Simulation summary

compound, symmetry, case, measured, functional, result
MnFeNiGa, F-43m, at 2.5 GPa, "MnFeNiGa (F-43m) at ambient pressure: saturation moment per atom = 0.8625 μB (5 K, SQUID magnetometry)", r2SCAN meta-GGA, magnetization M 1.03 μB per atom
Cs2O, Fm-3m, -, "Cs2O (R-3m): smallest direct gap = 2.2 eV (powder, 4.2 K, optical absorption)", PBE0-1/3, "calculated direct gap Eg,dir 4.314 eV"
CsRb2MnO4, I-4, -, -, HISS, magnetization M 0.25 μB per atom
Na2TlPO4, I-42m, -, -, HSE06 hybrid DFT, formation energy per atom -2.00 eV per atom